DFT results

tetragonal CaIn2Si2 (space group #99) by PET-OMat-S (machine-learned potential) -> lowest Γ-point phonon frequency excluding acoustic modes (imaginary reported as negative) 76.11 cm⁻¹
monoclinic CdSnO2 (space group #11) by r2SCAN -> CBM effective mass 0.41 mₑ
zinc-blende HgSe (space group F-43m), +2.4% biaxial strain in the (111) plane, other dimensions held by PBEsol+D3(BJ)-ATM (remark: without LO-TO splitting) -> ω_max(Γ) 120 cm⁻¹ [experiment: unstrained HgSe (F-43m): highest zone-centre phonon 133 cm⁻¹ (90 K, Raman scattering)]
monoclinic Li5Fe2Ni5O12 (space group #5) by r2SCAN -> total magnetic moment per atom 0.71 μB per atom
β-stannous selenide, -1% isotropic strain within the (010) plane by rev-vdW-DF2 -> elastic strain energy 2.149 meV per atom, average in-plane stress (tensile positive) -1.276 GPa
bronze-phase titanium(IV) oxide, +2.4% biaxial strain in (001), no Poisson relaxation by GFN1-xTB (tight binding) (remark: doubtful) -> directionally averaged hole effective mass (harmonic mean) 3.915 mₑ [experiment: unstrained TiO2 (anatase, I41/amd): hole mass 0.8 m_e]
B1 barium monoselenide by PET-OMAD-S (machine-learned potential) -> volume 35.3 Å^3/atom [experiment: volume 35.94 Å³/atom (diffraction)]
triclinic Ga4PAsSb2 (space group #1), +1.5% [100] uniaxial strain by PET-OMat-S (machine-learned potential) -> volume 26.2 Å^3/atom
half-Heusler yttrium platinum antimonide by HSE06 -> calculated bandgap 0.90 eV [experiment: band gap 0.16 eV (high-temperature resistivity)]
rhombohedral AlInGa2S6 (space group #146), +3% [11-20] uniaxial strain, lateral dimensions fixed by SevenNet-l3i5+D3(BJ) (machine-learned potential) -> elastic strain energy 7.031 meV per atom, uniaxial stress (tension positive) 3.801 GPa
tetragonal ordered Ge0.5Si0.5S2 (space group #82) by PBE -> Debye temperature from elastic constants 279.8 K
triclinic K2Co2P2O9 (space group #2) by PBE+U -> total magnetic moment per atom 0.00 μB per atom
monoclinic CdSnGe2O7 (space group #5) by r²SCAN+rVV10 -> formation enthalpy -1.82 eV atom⁻¹
L12 LaPb3 (space group Pm-3m) by r2SCAN (remark: doubtful) -> mean Fermi velocity ⟨vF⟩ 5.751 10⁵ m/s
rhombohedral CsKH6PbO6 (space group #146) by SevenNet-0 (machine-learned potential) -> elastic constant C44 11.33 GPa, Poisson's ratio (Voigt–Reuss–Hill average) 0.360, isotropic aggregate VP 2.842 km/s, polycrystalline transverse sound velocity 1.330 km/s, Debye temperature from elastic constants 191.6 K
In2BrI (space group Cm), -1% biaxial strain in the (001) plane by LDA -> calculated bandgap 0.60 eV
rhombohedral Li2TaNbO6 (space group #146), +3.6% [0001] uniaxial strain by LDA -> CBM effective mass 1.11 mₑ
trigonal Hf3Sn2Se6Te4 (space group #156) by PBE+D3(BJ) -> crystal density 7.217 g/cm3, ⟨dNN⟩ 2.764 Å, lattice constant a 3.830 Å, unit-cell parameter c 31.83 Å, mean Sn-site bond distance (CN = 6) 2.859 Å
trigonal InAl2As3 (space group #156) by GW (G0W0@PBE) -> calculated bandgap 1.34 eV
tetragonal lead(II) titanate (space group #99) by PBE+rVV10L (remark: doubtful: it relaxed to a cell whose proportions differ from the given one's by over 8%) -> formation enthalpy -2.42 eV atom⁻¹ [experiment: formation enthalpy -286.5 kcal/mol (distorted CaTiO3 type, 298 K)]
trigonal TiNb2MoN4 (space group #156) by PBEsol -> volume 10.2 Å^3/atom
monoclinic ordered Sn0.5Si0.5O2 (space group #3), -1.5% [100] uniaxial strain by PBEsol -> elastic strain energy 0.619 meV per atom, uniaxial stress (tension positive) -0.963 GPa
FeB-type TiSi (space group Pnma), +1.5% uniaxial strain along [001] by PBE -> volume 15.0 Å^3/atom
tetragonal Nb2Cr2CN (space group #99), -1.5% [100] uniaxial strain by PBE -> D(E) averaged from about 0.2 eV below to about 0.2 eV above EF 0.394 states/eV per atom, elastic strain energy 3.464 meV per atom, uniaxial stress (tension positive) -6.713 GPa